BiEr₂S₂ (I4/mmm) / SevenNet-l3i5 (machine-learned potential) (remark: doubtful: it relaxed to a cell whose proportions differ from the given one's by over 8%) / V/N: 26 A^3/atom
CoCu₂Ni₃Sn₂ (Fmmm), at 6 gigapascals / r²SCAN / V/N: 12 A^3/atom
AsCuGeP (R3m) / N12 / V/N: 20 A^3/atom
KNaNb2O6 (Pm), -1.5% biaxial strain in the (001) plane / SevenNet-0 (machine-learned potential) / V/N: 13 A^3/atom
HP3-silicon disulfide, +1.6% equibiaxial strain in (001) / MS-PBEl / V/N: 24 A^3/atom [experiment: unstrained SiS2 (I-42d): volume = 21.34 Å³/atom (diffraction)]
Au₄BrClRb₆ (I4/mmm) / r²SCAN / V/N: 34 A^3/atom
FeNi₂RuY₄ (I4/mmm), -1.5% equibiaxial strain in (110) / r²SCAN / V/N: 19 A^3/atom
MoIr (Cmmm) / r²SCAN / V/N: 15 A^3/atom [experiment: MoIr (Pmma): volume = 14.64 Å³/atom (diffraction)]
CoNiCuSn2 (P3m1) / HSE06 / V/N: 15 A^3/atom
C₄CdHgN₄S₄ (I4̄) / r2SCAN+SOC / V/N: 21 A^3/atom
2H-WS2 (P63/mmc), +2% uniaxial strain along [11-20] / r2SCAN+D3(BJ) / V/N: 18 A^3/atom [experiment: unstrained WS2 (P63/mmc): volume = 17.68 Å³/atom (diffraction)]
C₄CdHgN₄Se₄ (I4̄) / MACE-MPA-0 (machine-learned potential) / V/N: 26 A^3/atom [experiment: volume = 21.87 Å³/atom (291 K, diffraction)]
Se₇TeW₄ (Cm) / rVV10 / V/N: 22 A^3/atom
Ga₂GeRh₂ (P3̄m1) / AM05 / V/N: 15 A^3/atom
antiperovskite Ca3SnO (Pm-3m) / LDA / V/N: 21 A^3/atom [experiment: volume = 22.59 Å³/atom (diffraction)]
Ac2O3 (P-3m1) / r²SCAN / V/N: 18 A^3/atom [experiment: volume = 18.16 Å³/atom (diffraction)]
AsBiGaIn (P3m1) / AM05 / V/N: 31 A^3/atom
Hf₂S₃Se₃Zr (P3m1) / optB88-vdW / V/N: 24 A^3/atom
MnAl3 (Pm-3m), at 12 GPa / GGA-PBEsol / V/N: 13 A^3/atom
VCr3Se3S3 (P1) / HISS (remark: not the ground state) / V/N: 19 A^3/atom
CuNiP₂Sr₂ (P6̄m2) / AM05 / V/N: 20 A^3/atom
Ag2PtF6 (R-3) / r2SCAN+SOC / V/N: 14 A^3/atom
K₂NiF₆ (potassium hexafluoronickelate(IV)) (Fm3̄m) / GGA-PBEsol / V/N: 15 A^3/atom
NaSrP (F-43m) / MS2 / V/N: 29 A^3/atom
RbNa2H3 (Immm), +0.75% uniaxial strain along [001] / mBEEF / V/N: 19 A^3/atom
As₂BiY₃ (P3̄m1), +1.6% equibiaxial strain in (0001) / OFR2 / V/N: 26 A^3/atom
CuNi₂Ta₄ (Cmmm) / r²SCAN / V/N: 15 A^3/atom
AgAuTeY₂ (P6̄m2), at 3 gigapascals / MACE-MPA-0 (machine-learned potential) / V/N: 26 A^3/atom
PbSe₃TeZn₃ (Pm) / HISS / V/N: 27 A^3/atom
ClHNa₂O (P2₁/m) / r²SCAN / V/N: 15 A^3/atom
CHfN₃Ti₃ (P4mm) / MACE-MPA-0 (machine-learned potential) / V/N: 10 A^3/atom
Ga₂La₂Sc (Immm) / HSE06 / V/N: 27 A^3/atom